Calculated properties

compound, space group, system, method, result, measured
La3Ni2Cu3, Cmcm, species: C, r2SCAN meta-GGA, energy given off on taking up solid C 0.42 eV per C atom; mass of C taken up in step 1 relative to initial sample mass 3.7 %, -
MgGa₂GeN₄, I-42m, "gap: HSE06, wavelength: 589, thickness: 500", r2SCAN with independent particles and HSE06's gap, spread of the absorption onset energy E_onset between polarisations 0.06 eV; abs. coeff. (589 nm) 0.00 per μm; theoretical maximum solar cell efficiency for a film 500 nm thick 1.5 %; electronic contribution to the relative permittivity at the independent-particle level 4.76; reciprocal dispersive power 23.8, -
Sc2MoO6, P321, "(10-10) surface, on: anion", r2SCAN meta-GGA, energy of adsorption Ead of H bound to an anion -1.12 eV, -
Zr3O2, R-3c, -, "r2SCAN, with faces that a learned potential relaxed and DFT didn't", E_form of a 5 nm particle from MLFF-relaxed slabs not re-relaxed in DFT -2.073 eV per atom, -
scheelite HfGeO₄, -, -, "G0W0@r2SCAN, before the exciton", one-shot GW bandgap before subtracting the exciton binding energy 6.91 eV, -
Fe₅In₂Si, I4/mmm, -, r2SCAN meta-GGA, bulk modulus B 123 GPa, -
TlGaSe₂, I4/mcm, -, HSE06 hybrid DFT, computed minimum vertical gap between the valence and conduction bands 1.03 eV; computed band gap with SOC 0.83 eV, "TlGaSe2 (monoclinic, C2/c): band gap 1.95 eV (indirect)"
Zr2MoN2, P4/nmm, "(001) surface, slab: large", r2SCAN meta-GGA, DFT-r2SCAN adsorption energy of atomic nitrogen 0.66 eV, -
Mg₅Te₄Se, P3m1, Mg-site Tl, the study of a defect in HSE06 (with r2SCAN+rVV10's lattice and size correction), "EC − ED (HSE06) 1.74 eV; defect acceptor charge transition level (CTL) relative to EV from the HSE06 hybrid functional 1.12 eV; distance of the deepest charge transition level from the closer band edge, calculated with HSE06 1.12 eV", -
chalcopyrite CuInSe₂ (110) surface, -, -, r2SCAN meta-GGA, semi-local DFT ionization potential (IP) 5.01 eV; semi-local DFT electron affinity (EA) 4.85 eV, "CuInSe2 (chalcopyrite, I-42d): electron affinity 4.58 eV (300 K); CuInSe2 (I-42d): ionisation energy 5.65 eV (single crystal, (011) face, photoelectron spectroscopy)"
cubic SrTiO₃, Pm-3m, -, r2SCAN meta-GGA, computed electronic band gap 2.25 eV, band gap 3.2 eV (298 K)
melilite-type Ba₂MgGe₂O₇, -, -, HSE06 hybrid DFT, computed electronic band gap 5.48 eV, -
Pb₅S₂Br₆, C2/m, -, r2SCAN+rVV10, calculated density 6.50 g/cm³; ΔE vs. competing phases 14 meV/atom; E_coh per atom 3.28 eV per atom, -
Mo₄O₁₁, Pc, -, r2SCAN+U, ΔG_OH* 0.31 eV; oxygen evolution overpotential η 1.55 V; ΔG_O* − ΔG_OH* 0.73 eV; abs(ΔG_O* − ΔG_OH* − 1.6 eV) 0.87 eV, -
NdCo₂Ge₂, I4/mmm, -, r2SCAN meta-GGA, mean atomic volume 16.6 Å^3/atom, -
Sc2TaN3, Pnma, (102) surface, r2SCAN meta-GGA, surface formation energy 1.77 J/m², -
HgGa₂S₂, R-3m, -, HSE06 hybrid DFT, computed minimum vertical gap between the valence and conduction bands 1.79 eV; computed band gap with SOC 1.52 eV, -
K2PtSe2, Immm, -, r2SCAN+rVV10, computed electronic band gap 1.20 eV, -
Pt₅Ge₂ (100) surface, C2/c, -, r2SCAN meta-GGA, "molecular CH₄ adsorption energy (DFT, r2SCAN) -0.08 eV", -
Sr16LaY7Ta8O48, I4/m, -, r2SCAN meta-GGA, magnetic moment per atom 0.00 μB/atom, -
Nd₂Au₂Zn₁₅ (0001) surface, R-3m, -, RPBE, non-dissociative CO adsorption energy with the RPBE functional -0.51 eV, -
Mn₅Pd, Cmmm, -, r2SCAN meta-GGA, surface energy γ of the lowest-energy face in its most stable termination 1.53 J/m²; electron work function for the energetically most favorable surface orientation and termination 3.87 eV, -
Hg24Cd7MoSe32, Cm, -, r2SCAN+rVV10, enthalpy of formation -0.31 eV per atom, -
PbAl₂Te₄, P4/nbm, -, HSEsol, mean atomic volume 31.0 Å^3/atom, -
Ga₂SeS₂, I4₁md, -, HSE06 hybrid DFT, computed electronic band gap 3.51 eV, -
alpha-MnB₂O₄, -, "gap: HSE06, wavelength: 589, thickness: 500", r2SCAN+U, computed Kane energy at the minimum direct band gap 0.00 eV, -
Sc₂InN (0001) surface, P6₃/mmc, -, the study of adsorption in HSE06+D4 (starting from r2SCAN's structures), energy of adsorption of CO from the D4-corrected HSE06 hybrid functional -3.09 eV, -
Hf₃Al₄C₆, R-3m, -, DFT (PBEsol), magnetic moment per atom 0.00 μB/atom, -
TaTeCl9, C2/c, -, r2SCAN+rVV10, elastic shear modulus 5 GPa; Young's modulus E 14 GPa, -
Cs3TaO4, Pnma, -, r2SCAN meta-GGA, calculated density 5.34 g/cm³; ΔE vs. competing phases -112 meV/atom; E_coh per atom 5.10 eV per atom, -
GeNbTe₆, Pm, -, r2SCAN+D4, enthalpy of formation -0.13 eV per atom, -
Sr₃Al₂O₆, R3, -, HSE06 hybrid DFT, computed minimum vertical gap between the valence and conduction bands 5.15 eV, Sr3Al2O6 (Pa-3): band gap 6.3 eV